DFT results

Formula  Space group  System  Functional  Remark  Result  experimental value
C16H4Cl4N4  P-1  at a pressure of 0.5 GPa  r²SCAN+D3(BJ)  -  average electron effective mass 2.72 m0  -
ZrCr6Ge6  P6/mmm  -1.5% strain applied along the [0001] axis  PET-OMat-S (machine-learned potential)  -  energy relative to the unstrained structure 3.159 meV per atom; axial stress under uniaxial loading (tensile positive) -4.963 GPa  -
LaMo2Si2C  P4/mmm  -  MACE-MPA-0 (machine-learned potential)  -  bulk modulus K 176 GPa  -
wadsleyite (magnesium orthosilicate)  -  -  evGW0@r²SCAN  -  theoretical minimum vertical band gap 8.126 eV  Mg2SiO4 (forsterite, Pnma): band gap 8.4 eV (single crystal)
HfIrCu  Cmcm  -  SevenNet-0 (machine-learned potential)  -  lowest Γ-point phonon frequency excluding acoustic modes (imaginary reported as negative) 32.07 1/cm  -
NbMoC2  P-6m2  -  r²SCAN  -  lattice constant a 2.978 Å; c 5.694 Å; density 8.085 g/cm³; average nearest-neighbour interatomic distance 2.212 Å  -
ruthenium(VIII) oxide  C2/c  biaxially strained by +2% in the (001) plane, cell otherwise fixed  r²SCAN+rVV10  -  theoretical minimum vertical band gap 2.680 eV  -
Mg4SSe2Te  C2  -  HSE  -  strong-absorption onset (α = 10 μm⁻¹) 4.660 eV; R(589 nm) 13.72 %; n at 589 nm 2.177; imaginary refractive index (589 nm) 0.000; n at 193 nm 2.585; imaginary refractive index (193 nm) 1.773  -
NiPtBi3  P21/m  -0.75% strain applied along the [001] axis  r²SCAN  -  lattice constant a 7.575 Å; b-axis lattice constant 4.114 Å; c 7.579 Å; density 12.46 g/cm³; average nearest-neighbour interatomic distance 2.738 Å; min. Ni–1NN distance 2.592 Å  -
yttrium hexaboride  Pm-3m  -  HISS  -  theoretical band gap 0.0 eV  -
Pb4ZnSe3Te2  R-3m  -  GGA-PBEsol  -  V/N 28 A^3/atom  -
hexagonal cesium vanadium trichloride  P63/mmc  -  HSE  -  magnetic moment 0.6 μB/atom  -
CdMoN2  P63mc  lattice fixed to that of ZnMoN2  HSE  doubtful  theoretical minimum vertical band gap 1.664 eV  -
zinc(II) selenide  P-3m1  -  rev-vdW-DF2  -  Voigt–Reuss–Hill shear modulus 13.58 GPa; E_Hill 35.24 GPa; C11 86.50 GPa; C12 31.68 GPa; C13 9.97 GPa  ZnSe (F-43m): shear modulus 29.1 GPa, Young's modulus 75.4 GPa (polycrystal, ultrasonic pulse-echo overlap)
Ni6Ga2Al  C2/m  -  PET-OMat-S (machine-learned potential)  -  V/N 12 A^3/atom  -
Ti2NbMoS8  Pmm2  -1% strain applied along the [100] axis  r²SCAN+rVV10  -  theoretical band gap 0.0 eV  -
Hg3Se2Te  P31m  -  Stillinger-Weber (force field)  -  bulk modulus K 48 GPa  -
TaMnSe5  P21/m  -  rVV10  not the ground state  min. Se–1NN distance 2.491 Å; longest Se bond length in the first coordination shell 2.814 Å  -
Hf6C  P-31m  -  LDA  -  formation enthalpy -0.3 eV/atom  -
wurtzite indium(III) antimonide  P63mc  -2.4% strain applied along the [0001] axis  LDA  -  V/N 33 A^3/atom  unstrained InSb (F-43m): volume 34.12 Å³/atom (diffraction)
ZrPdAuIn  F-43m  under biaxial strain of +2% in the (111) plane  GGA-PBEsol  -  electronic DOS in a window of about ±0.2 eV centered on the Fermi energy 0.452 states/eV per atom; mean Fermi speed 5.645 10⁵ m/s; energy relative to the unstrained structure 10.85 meV per atom; average in-plane stress (σ_xx + σ_yy)/2 (tensile > 0) 4.851 GPa  -
ZrAu4  I4/m  +2% biaxial strain in the (001) plane, other dimensions held  r²SCAN  -  theoretical band gap 0.0 eV  -
TiRhCoSn  R3m  -  MS1  doubtful: it includes the strain energy of another functional's geometry  formation enthalpy -0.7 eV/atom  -
UNi4In  F-43m  +1.5% strain applied along the [110] axis  LDA  -  magnetic moment 0.0 μB/atom  -